DFT results

r2SCAN+rVV10 predicts that HfNi3 (R-3m) has a ΔE_f of -0.5 eV per atom. Measurements on HfNi3 (P63/mmc) find a formation enthalpy of -200 kJ/mol.
r²SCAN predicts that Cu₃TiO₆ (C2/m) has a ΔE_f of -1.4 eV per atom.
r²SCAN predicts that beta-zinc pyrovanadate has a ΔE_f of -2.2 eV per atom.
r2SCANh gives Mg₂C (dimagnesium carbide) (Fm3̄m) a ΔE_f of 0.2 eV per atom.
r2SCAN+U gives Sr₃MnTiO₇ (I4mm) a ΔE_f of -3.0 eV per atom.
r²SCAN gives TaNiSi (Pnma) a ΔE_f of -0.7 eV per atom.
r²SCAN gives MgCdSi₂P₄ (I4̄2m) a ΔE_f of -0.3 eV per atom.
r²SCAN predicts that Ho₃Pd₈Bi₄ (Fm3̄m) has a ΔE_f of -0.7 eV per atom.
r²SCAN predicts that MgZn4O5 (P3m1) has a ΔE_f of -1.9 eV per atom.
r²SCAN predicts that Ti₂TaSn (Fm3̄m) has a ΔE_f of -0.2 eV per atom.
revTPSS predicts that Ta₃W (Immm) has a ΔE_f of -0.1 eV per atom.
r2SCANh predicts that MgZn₂S₃ (Cmc2₁) has a ΔE_f of -1.2 eV per atom.
r²SCAN predicts that Li3Al2VO6 (C2/m) has a ΔE_f of -2.8 eV per atom.
PBEsol predicts that ScZr₃N (Pm3̄m) has a ΔE_f of -0.8 eV per atom.
HSE06 predicts that RbScO₂ (P6₃/mmc) has a ΔE_f of -2.8 eV per atom.
HSE06 gives gamma-copper molybdate a ΔE_f of -1.5 eV per atom.
r²SCAN gives RbZn4(BO3)3 (P2/c) a ΔE_f of -2.1 eV per atom.
r2SCAN+rVV10 predicts that Al2S3 (P-3m1) has a ΔE_f of -1.2 eV per atom. In the lab, Al2S3 (P61) shows a formation enthalpy of -172.9 kcal/mol, or -1.5 eV/atom (298 K, combustion microbomb calorimetry).
r²SCAN predicts that Ti₃Mo₂Tc₃ (Immm) has a ΔE_f of -0.5 eV per atom.
r2SCAN+rVV10 predicts that BaCu (P6₃/mmc) has a ΔE_f of 0.0 eV per atom.
vdW-DF3-opt2 predicts that Bi₃InTe₄ (R3̄m) has a ΔE_f of -0.2 eV per atom.
r²SCAN predicts that GdNiGa₂ (Cmcm) has a ΔE_f of -0.7 eV per atom.
r2SCAN+rVV10 gives KCdGeAs₂ (P1̄) a ΔE_f of -0.4 eV per atom.
r2SCAN+rVV10 gives BaCdSe₂ (Pnma) a ΔE_f of -1.6 eV per atom.